Simulation summary

In experiments on TiC (Fm-3m), the volume is 10.13 Å³/atom (diffraction).
Q: What does GGA-PBEsol give for rock salt TiC?
A: The atomic volume is 10 Å³ per atom.

Q: What does LDA give for WPt intermetallic [Pmma, #51]?
A: The atomic volume is 15 Å³ per atom.

Task: estimate the rVV10 result for the tin hafnium niobium sulfide SnHfNb₂S₈ [P2/m, #10].
Answer: atomic volume 22 Å³ per atom

Q: What does GGA-PBEsol give for the magnesium cadmium zinc oxide MgCd₂Zn₂O₅ [Imm2, #44]?
A: The atomic volume is 13 Å³ per atom.

Task: estimate the HSE06 result for CoPt₃Al₄ intermetallic [R3, #146] (under 3 GPa).
Answer: atomic volume 14 Å³ per atom

Task: estimate the TM result for IrRhPt4Al4 [C2/m].
Answer: atomic volume 15 Å³ per atom

Q: What does HISS+SOC give for the magnesium tungsten silicide MgW₂Si₂ [P4/mbm, #127]?
A: The atomic volume is 14 Å³ per atom.

Q: What does GGA-PBEsol give for the cobalt silver telluride CoAgTe₄ [P2/m, #10] (under 1 GPa)?
A: The atomic volume is 23 Å³ per atom.

Task: estimate the MS-PBEl result for the lanthanum hafnium arsenide LaHfAs [P4/nmm, #129].
Answer: atomic volume 24 Å³ per atom

Q: What does SevenNet-l3i5 (machine-learned potential) give for TlIO3 [R3m]?
A: The atomic volume is 19 Å³ per atom.

Q: What does GGA-PBEsol give for Mg₅Gd intermetallic [P2/m, #10]?
A: The atomic volume is 24 Å³ per atom.

Task: estimate the r²SCAN result for Ge4SSe2Te [R3m].
Answer: atomic volume 24 Å³ per atom

Q: What does MACE-MPA-0 (machine-learned potential) give for the lutetium titanium germanide LuTiGe [P4/nmm, #129]?
A: The atomic volume is 20 Å³ per atom.

In experiments on CuInSe2 (I-42d), the volume is 24.29 Å³/atom (diffraction).
Q: What does r²SCAN give for the copper indium selenide CuInSe₂ [I4̄2m, #121]?
A: The atomic volume is 27 Å³ per atom.

Q: What does TPSS give for the zinc lead telluride ZnPbTe₂ [P4̄m2, #115]?
A: The atomic volume is 38 Å³ per atom.

In experiments on NiSe2 (Pa-3), the volume is 17.67 Å³/atom (diffraction).
Task: estimate the HSE06+D3(BJ) result for the nickel selenide NiSe₂ [P3̄m1, #164].
Answer: atomic volume 17 Å³ per atom